Simulation summary

Q: What does optB86b-vdW give for hexagonal NbYN2 (P63/mmc) (+1.5% biaxial strain in the (0001) plane)?
A: The volume per atom is 12.4 Å³ per atom.

Task: estimate the PBEsol result for Ba3La4Se9 (R3).
Answer: volume per atom 34.8 Å³ per atom

Task: estimate the PBEsol result for orthorhombic Ti2HfGeO8 (Imm2).
Answer: volume per atom 10.6 Å³ per atom

Q: What does PBEsol give for rhombohedral SrCO3 (R3m) (-0.75% biaxial strain in the (11-20) plane)?
A: The volume per atom is 12.5 Å³ per atom.
In the lab, unstrained SrCO3 (Pnma) shows a volume of 12.95 Å³/atom (diffraction).